Simulation summary

I4MnPb (R-3m, rhombohedral) / r2SCAN+rVV10 / heat of formation -0.7 eV/atom
F2Nb3O4Rb (C2, monoclinic) / DFT-r2SCAN / heat of formation -2.7 eV/atom
NiPTh (P-6m2, hexagonal) / DFT-r2SCAN / heat of formation -1.3 eV/atom
Sr2CmTaO6 (P21, monoclinic) / DFT-r2SCAN / heat of formation -3.3 eV/atom
Ni8O23Sr8 (Pm, monoclinic) / r2SCAN+U / heat of formation -1.9 eV/atom
Br6CrMn (Fdd2, orthorhombic) / r2SCAN+U / heat of formation -0.9 eV/atom
F6Lu3O4P (C222, orthorhombic) / r2SCAN+rVV10 / heat of formation -3.8 eV/atom
CrReO4 (C2/m) / r2SCAN+U / heat of formation -2.0 eV/atom
CsF4La (P4mm, tetragonal) / r2SCAN+rVV10 / heat of formation -3.9 eV/atom
I6LaP (R3, rhombohedral), without spin polarization / r2SCAN+rVV10 / heat of formation -0.8 eV/atom
Ga3Nd4Zn (Im-3m, cubic) / DFT-r2SCAN / heat of formation -0.6 eV/atom
YRuB3 (Cmcm), no spin / DFT-PBE / heat of formation -0.4 eV/atom
C2F5Si (P1, triclinic) / r2SCAN+rVV10 / heat of formation -2.4 eV/atom
GaHSnSr (P3m1, trigonal) / DFT-HSE06 / heat of formation -0.5 eV/atom
BC2N (R3m, rhombohedral) / r2SCANh / heat of formation -0.5 eV/atom
β-MgCl2 (P-3m1) / r2SCAN+rVV10 / heat of formation -2.2 eV/atom [measured: MgCl2 (R-3m): formation enthalpy = -641.7 kJ/mol (298 K, reviewed thermochemical data)]